First-principles data

A (010) slab of PtNi3 [C2/m, no. 12] (thickness t = 7.8 Å) was studied in DFT-PBEsol, where its magnetic moment per atom equals 0.63 Bohr magnetons per atom.
An oxygen atom occupying a fluorine lattice site (next to 1 Mn and 1 Ti) in Ti2MnF9 [P-3m1, no. 164] (1/27 substitution) was studied in DFT-PBEsol, where its DOS near EF (about ±0.4 eV) equals 0.382 states/eV per atom, its spin polarisation near the Fermi level equals 60.82 %, its total spin moment per cell equals 17 Bohr magnetons and its maximum local spin moment equals 4.272 Bohr magnetons.
Within DFT-PBEsol, a copper atom occupying a cobalt lattice site in BaCoGa6 [P4/mmm, no. 123] (1/4 substitution) is found to have a DOS near EF (about ±0.4 eV) of 0.436 states/eV per atom.
Within SOGGA11, L10 CoPt [P4/mmm] is found to have a DOS near EF (about ±0.4 eV) of 1.286 states/eV per atom, a spin polarisation near the Fermi level of -58.48 % and a maximum local spin moment of 1.911 Bohr magnetons. As measured, CoPt (P4/mmm) has an ordered moment of 1.7 μB (for Co, on a powder).
Within DFT (r2SCAN), ordered Sr2Al0.5Ga2.5 [Amm2, no. 38] is found to have a volume per atom of 28.2 Å3/atom.
Within HSEsol, a bismuth atom occupying a silicon lattice site in Hf2IrSi2 [C2/m, no. 12] (1/12 substitution) is found to have a DOS near EF (about ±0.4 eV) of 0.257 states/eV per atom.
Within MS-PBEl, a neutral V vacancy in HfVCo4 [F-43m] (24-atom cell) is found to have a DOS near EF (about ±0.4 eV) of 0.997 states/eV per atom, a spin polarisation near the Fermi level of 11.79 % and a maximum local spin moment of 1.398 Bohr magnetons.
Sn substituting for Se in CdSe [Fm-3m] (1 in 16) was studied in DFT-PBEsol, where its a-axis length equals 5.665 Å, its average distance from the impurity site to the 6 nearest atoms equals 2.944 Å and its volume change per atom equals 1.284 %.